Within DFT (LDA), In2NAs in P-4m2 (-2.4% equibiaxial strain in (001)) is found to have a computed bandgap of 0.00 eV. ScSbMn2O6 in R3 was studied in DFT (PBEsol) (remark: not the ground state; without LO-TO splitting), where its ω_max(Γ) equals 676 cm^-1. CaPbTi2O6 in Pmm2 was studied in N12, where its volume per atom equals 12.9 Å^3/atom. Within DFT (PBEsol), TiAg2 in Cmmm is found to have a polycrystalline Poisson's ratio ν (Hill average) of 0.358, a polycrystalline longitudinal sound velocity of 4.361 km/s, a shear sound speed (polycrystalline) of 2.053 km/s and a Debye temperature derived from elastic moduli of 268.7 K. LiSbTe2 in P4mm was studied in BEEF-vdW (remark: doubtful: the gap is so narrow that the bands may be inverted), where its effective mass of electrons equals 0.08 mₑ. Ti2W2Co2CuPt in Fmmm was studied in SevenNet-l3i5 (machine-learned potential) (remark: doubtful: it relaxed to a cell whose proportions differ from the given one's by over 8%), where its bulk modulus B equals 232 GPa. Ag3AsS4 in Pmn21 was studied in PET-OMAD-S+D3(BJ) (machine-learned potential), where its volume per atom equals 20.5 Å^3/atom. When it is measured, the volume is 22.33 Å³/atom (diffraction). Sc2ZrPd2Pt in Immm was studied in BEEF-vdW (remark: doubtful: the cell and its end members may not have kept one structure), where its enthalpy of mixing ΔH_mix from the Immm end members Sc2ZrPt3 and Sc2ZrPd3 equals 11.52 meV atom⁻¹. MoPt2-type VPt2 in Immm (-2.25% equibiaxial strain in (010)) was studied in DFT (PBEsol), where its density of states within about 0.2 eV of the Fermi energy equals 0.634 states/eV per atom, its average v_F equals 5.103 10⁵ m/s, its strain energy per atom equals 17.38 meV atom⁻¹ and its direction-averaged in-plane stress σ_ip (positive for tension) equals -9.084 GPa. Within DFT (PBEsol), ordered Sr2PCl0.5Br0.5 in P2/m is found to have a lowest ω_opt(Γ) (< 0 if imaginary) of 63.75 cm^-1, an average electronic part of the relative permittivity of 5.618 and a direction-averaged n(0) of 2.370. Within DFT (LDA), NiCuPb2 in P-3m1 (remark: without LO-TO splitting) is found to have an ω_max(Γ) of 214 cm^-1. ordered NaSn0.5Ge0.5Cl3 in R3 (constrained to the Na2SnGeBr6 lattice) was studied in DFT (PBEsol), where its average nearest-neighbour interatomic distance equals 2.549 Å and its mean Cl-site bond distance (CN = 4) equals 2.901 Å. Within DFT (r2SCAN), Lu2S in P4/nmm is found to have a ΔH_f of -1.42 eV/atom. Within DFT (LDA), Ba3MgO in Pm-3m (-2% equibiaxial strain in (001)) is found to have a computed bandgap of 0.00 eV. Within DFT (PBEsol), ordered Cd0.4Zn0.6Se0.4Te0.6 in R3m is found to have a ΔH_f of -0.45 eV/atom. Within DFT (PBEsol), Y4InZn in P4/mmm is found to have a volume per atom of 26.4 Å^3/atom.